According to GGA-PBE, ZnHgSTe (space group R3m) (at 4 gigapascals) (remark: without LO-TO splitting) has a top zone-centre optical mode of 305 cm-1.

At the r²SCAN level, HfWS₃Se (space group P3m1) (remark: doubtful: it includes the strain energy of another functional's geometry) shows a formation energy of -1.1 eV atom⁻¹.

At the PET-OMAD-S+D3(BJ) (machine-learned potential) level, W₃MoS₆Se₂ (space group Cm) shows a compression modulus of 80 GPa.

According to PET-OMat-S (machine-learned potential), Ge₃Pb₃C₂ (space group R3m) has a formation energy of 0.6 eV atom⁻¹.

At the GFN1-xTB (tight binding) level, PbSi₄C₃Ge₂ (space group R3m) (at 4 gigapascals) shows a volume per atom of 16 A^3/atom.

According to HSE06@PBE, ZnK₆Se₄ (space group P6₃mc) (biaxially strained by +1.5% in the (0001) plane) has a calculated direct band gap of 2.448 eV.

At the HSE06@PBE level, thortveitite-type indium disilicate shows a calculated band gap of 4.7 eV.

At the GGA-PBEsol level, V₂STe₂ (space group P6̄m2) ([11̄00], [112̄0] shear strain component = +1.8%) shows a magnetization M of 0.2 μB per atom.

At the GGA-PBE level, niobium arsenide (space group I4₁md) shows an elastic constant C44 of 72.50 GPa, a Poisson's ratio from the Hill-averaged bulk and shear moduli of 0.279, a speed of sound (longitudinal, polycrystalline) of 5.875 km/s, a v_t (polycrystal) of 3.251 km/s and a Debye temperature Θ_D from the average sound velocity of 412.9 K. In the lab, it shows a Debye temperature of 450 K (Weyl semimetal phase, single crystal, calorimetric, thermal relaxation calorimetry).

According to HSE06@PBE, a two-dimensional structure of MoW₂S₅Se (remark: doubtful) has an ionisation energy of 5.9 eV.

According to DFT-LDA, W₃Ta₂C₂N₃ (space group Pm) has a volumetric mass density of 15.93 g cm⁻³, an avg. NN distance r_NN of 2.177 Å, a lattice parameter along the a axis of 5.008 Å, a unit-cell parameter b of 2.819 Å, a lattice parameter c of 7.652 Å and a β angle of the conventional unit cell of 109.1 °.

According to GGA-PBEsol, Ru5Si3 (space group Pbam) (+1.6% biaxial strain in the (001) plane) has a strain energy of 7.335 meV per atom and an average of the two in-plane principal stresses (tension taken as positive) of 5.702 GPa.

According to r²SCAN, HgCd₂F₆ (space group P3̄m1) (biaxially strained by -1.5% in the (0001) plane) has a volume per atom of 13 A^3/atom.

At the GGA-PBEsol level, GeSi₂O₆ (space group C222) (biaxially strained by -1% in the (001) plane) shows an electron band mass of 0.66 mₑ.

According to GGA-PBEsol, a two-dimensional structure of Bi₅SbTe₉ (-0.5% equibiaxial in-plane strain) (remark: doubtful) has a hole effective mass m_h* harmonically averaged over directions of 1.144 mₑ.

According to r²SCAN, Hg3SeTe2 (space group Imm2) has a formation energy of -0.2 eV atom⁻¹.